DFT results

With r2SCAN+D3(BJ), we obtain for C10H4N4S4 (P21/c) a softest optical mode frequency at q = 0 (negative if unstable) of 39.33 cm^-1.
With HSE, we obtain for BiPSe3 (P21/m) (on the lattice of BiAsSe3) an effective mass of electrons of 0.16 m0.
Calculations on Ca1 Ir1 S6 Sr2 (P21/c) with GGA-PBEsol yield a volume of 21.8 Å³/atom.
With GGA-PBEsol, we obtain for La3 Li2 Sn2 (Immm) (+2.4% biaxial strain in the (001) plane) a density of electronic states g(E) within roughly 0.2 eV on either side of the Fermi level of 0.994 states/eV per atom, a ΔE vs. the undeformed cell of 6.248 meV/atom and a mean in-plane stress σ∥ (positive = tensile) of 1.587 GPa.
Calculations on VTe (Cmcm) (-2% biaxial strain in the (001) plane) with PBEsol+U yield a maximum site-projected spin moment of 2.500 μB.
Calculations on Y2Ni2CGe2 (C2/m) (at 12 GPa) with r²SCAN yield a density of electronic states g(E) within roughly 0.2 eV on either side of the Fermi level of 0.623 states/eV per atom.
With HSE, we obtain for In2 Pb1 Pd8 Sb4 Sn1 (Cmmm) a density of electronic states g(E) within roughly 0.4 eV on either side of the Fermi level of 0.390 states/eV per atom.
With LAK, we obtain for Ba1 N3 Os1 (Pmc21) (on the lattice of BaFeN3) a density of electronic states g(E) within roughly 0.2 eV on either side of the Fermi level of 0.236 states/eV per atom.
With GGA-PBEsol, we obtain for Au2 Cu2 Ni5 (Immm) (+2% biaxial strain in the (001) plane) a volume of 12.4 Å³/atom.
With PET-OMat-S (machine-learned potential), we obtain for Au1 Ti4 (Fmmm) an arithmetic mean of the Voigt and Reuss shear moduli of 48.03 GPa, a polycrystalline Young's modulus (Hill) of 125.7 GPa, a ν (Hill average) of 0.309, a polycrystalline longitudinal sound velocity of 4.811 km/s, an aggregate shear-wave velocity VS of 2.531 km/s and a Debye temperature from elastic constants of 326.4 K.
With optPBE-vdW, we obtain for O2 Pb1 (I41/amd) (+3% biaxial strain in the (100) plane) a volume of 17.5 Å³/atom. In experiments on unstrained O2 Pb1 (P42/mnm), the volume is 13.88 Å³/atom (diffraction).
With r2SCANh, we obtain for hexagonal La2O3 (+5.4% shear strain between [11-20] and [1-100]) a calculated minimum vertical band gap of 5.213 eV, a ΔE vs. the undeformed cell of 6.531 meV/atom and a τ_shear of 2.397 GPa. In experiments on La2O3 (C-form, Ia-3), the optical gap is 5.6 eV (film, onset of strong absorption, UV absorption edge).
Calculations on LiMgPdSn-type CrFeCoGe (+1.6% biaxial strain in the (001) plane, other dimensions held) with MACE-MPA-0 (machine-learned potential) yield a ΔE vs. the undeformed cell of 6.601 meV/atom and a mean in-plane stress σ∥ (positive = tensile) of 5.367 GPa.
With AM05, we obtain for Cu1 Sc3 (Cmcm) (remark: doubtful: it includes the strain energy of another functional's geometry) a ΔHf of -0.06 eV atom⁻¹.
Calculations on Cl6 Mg1 Mn1 (P312) with GGA-PBEsol yield an effective mass of electrons of 1.47 m0.
Calculations on KYCoCl6 (P312) with GGA-PBEsol (remark: without LO-TO splitting) yield an ω_max(Γ) of 271 cm^-1.